First-principles data

Calculations on ordered In₀.₅Ga₀.₅Se (space group R3m) with r2SCAN+rVV10 yield a net moment of 0.00 μB/atom.
Calculations on AlAsF₆ (space group R3̄) with HSE06 yield a calculated band gap of 6.46 eV.
With PBEsol, we obtain for SrPd₂Ge₂ (space group I4/mmm) a logarithmic mean energy of the phonons that couple of 9.0 meV, a London penetration depth without defects of 48 nm, a coherence length without defects of 190 nm, a spread of the superconducting gap over the Fermi surface of 61 % and a product of λ and the phonons' mean square energy of 112 meV².
In the lab, CuAsS (Pnma) shows a volume of 19.35 Å³/atom (298 K, diffraction). With r2SCAN+rVV10, we obtain for lautite (CuAsS) a volume of 19.0 Å³/atom.
Calculations on Hf₄AsSe₃ (space group P6̄m2) with linear response in r2SCAN yield an electron-phonon coupling λ in r2SCAN of 0.50.
With r²SCAN, we obtain for Cr₂CoP₃ (space group P6₃/mmc) a density of 5.86 g/cm³, an energy above competing phases of 155 meV/atom, a cohesive energy of 4.04 eV/atom and a states at Fermi level of 0.39 per eV per atom.
With HSE06, we obtain for Au3VTe4 (space group P-43m) a calculated band gap of 1.01 eV.
Calculations on SnIBr (space group Pnma) with r2SCAN+rVV10 (remark: without LO-TO splitting) yield a top optical phonon of 165 cm-1.